DFT results

Li3AsSe3S (Cm, no. 8) / PET-MAD-S 1.6 (machine-learned potential) / softest optical mode frequency at q = 0 (negative if unstable) 60.96 cm^-1
Li3NbS3Te (R3m), +2% biaxial strain in the (0001) plane, other dimensions held / DFT (PBEsol) / softest optical mode frequency at q = 0 (negative if unstable) 55.91 cm^-1 / mean electronic dielectric constant ε_∞ 3.499 / static refractive index n(0) averaged over directions 1.871 / double refraction (n_e − n_o) 0.094
hexagonal Pd2Ge, under biaxial strain of +1% in the (0001) plane / DFT (r2SCAN) / softest optical mode frequency at q = 0 (negative if unstable) 53.59 cm^-1
gallium antimonide GaSb, under biaxial strain of +2.4% in the (111) plane / DFT (r2SCAN) / softest optical mode frequency at q = 0 (negative if unstable) 209.3 cm^-1 / Tr(κ_L)/3 at 300 K 28.09 W/mK / lattice thermal conductivity perpendicular to the c axis at 300 K 26.96 W/mK / κ_ph ∥ c at 300 K 30.36 W/mK / orientation-averaged phonon thermal conductivity at 300 K for isotopically pure material 28.74 W/mK [experiment: unstrained GaSb (F-43m): thermal conductivity = 40 W/(m K) (300 K); unstrained GaSb (zincblende, F-43m): thermal conductivity = 33 W/(m K) (298 K), thermal conductivity = 0.32 W/(cm K) (single crystal, 300 K)]
Nb2Mo2CN2 (Imm2, no. 44) / PET-MAD-S 1.6 (machine-learned potential) / softest optical mode frequency at q = 0 (negative if unstable) -140.8 cm^-1
SnGe5C2 (Cmm2, no. 35), at a pressure of 2 GPa / DFT (r2SCAN) / softest optical mode frequency at q = 0 (negative if unstable) 85.13 cm^-1
Nb2W3C2N3 (P3m1, no. 156) / PET-OMAD-S (machine-learned potential) / softest optical mode frequency at q = 0 (negative if unstable) 81.52 cm^-1
Zn4Se3Te (Pmm2, no. 25), shear strain of +3.6% between the [100] and [001] directions / rVV10 / softest optical mode frequency at q = 0 (negative if unstable) 43.61 cm^-1
alpha-KrF2 / DFT (LDA) / softest optical mode frequency at q = 0 (negative if unstable) 151.9 cm^-1
Ca2AlNbO6 (I4/m) / Hartree-Fock / softest optical mode frequency at q = 0 (negative if unstable) -96.88 cm^-1
Ca2Os2Ge2C (C2/m, no. 12), shear strain of +3.6% between the [010] and [001] directions / hybrid DFT (HSE06) / softest optical mode frequency at q = 0 (negative if unstable) 107.5 cm^-1
titanium vanadium tungsten nitride TiVW2N4 (Pmm2, no. 25) / DFT (PBEsol) / softest optical mode frequency at q = 0 (negative if unstable) 122.2 cm^-1 / electron-phonon coupling strength λ 0.430 / mean free path of electrons at 300 K 6.332 nm
CdZn3S3Te (P3m1, no. 156), under uniaxial strain of -0.75% in the [1-100] direction / DFT (r2SCAN) / softest optical mode frequency at q = 0 (negative if unstable) 39.25 cm^-1
yttrium lutetium copper telluride YLuCu2Te4 (P2/m, no. 10) / PET-OMat-S (machine-learned potential) / softest optical mode frequency at q = 0 (negative if unstable) 39.59 cm^-1
LiMoOsGa (F-43m) / PET-MAD-S 1.6 (machine-learned potential) / softest optical mode frequency at q = 0 (negative if unstable) 176.9 cm^-1
cobalt palladium copper nitride CoPdCu2N (P4/mmm, no. 123) / MACE-MPA-0 (machine-learned potential) / softest optical mode frequency at q = 0 (negative if unstable) 70.66 cm^-1
Sn3GeSi (R3m) / DFT (r2SCAN) / softest optical mode frequency at q = 0 (negative if unstable) 31.56 cm^-1
β-Ga2O3 (C2/m, no. 12), at a pressure of 15 GPa / DFT (PBEsol) / softest optical mode frequency at q = 0 (negative if unstable) 100.5 cm^-1 / Tr(κ_L)/3 at 300 K 20.38 W/mK / orientation-averaged phonon thermal conductivity at 300 K for isotopically pure material 20.64 W/mK [experiment: Ga2O3 (β, C2/m) at ambient pressure: thermal conductivity = 21 W/(m K)]
Au3Cu5 intermetallic (Cmmm, no. 65), at a pressure of 3 GPa / PET-MAD-S 1.6 (machine-learned potential) / softest optical mode frequency at q = 0 (negative if unstable) 63.81 cm^-1
zirconium titanium tin sulfide ZrTiSnS6 (P3m1, no. 156), ε = +2% along [11-20], all other strain components zero / HSE06+D3(BJ) / softest optical mode frequency at q = 0 (negative if unstable) 28.75 cm^-1
KSiO2H (Cmcm), on the lattice of KCO2H / DFT (PBEsol) / softest optical mode frequency at q = 0 (negative if unstable) -416.4 cm^-1 / mean electronic dielectric constant ε_∞ 3.051 / static refractive index n(0) averaged over directions 1.747
TiS2 (P42/mnm), at 2 GPa / DFT (r2SCAN) / softest optical mode frequency at q = 0 (negative if unstable) 38.61 cm^-1
barium iridium oxide Ba2IrO4 (I4/mmm, no. 139), shear strain of +1.2% between the [100] and [001] directions / PET-OMat-S (machine-learned potential) / softest optical mode frequency at q = 0 (negative if unstable) 94.01 cm^-1
indium telluride In3Te4 (R-3m, no. 166), under uniaxial strain of -0.75% in the [1-100] direction / r²SCAN+D3(BJ) / softest optical mode frequency at q = 0 (negative if unstable) 16.78 cm^-1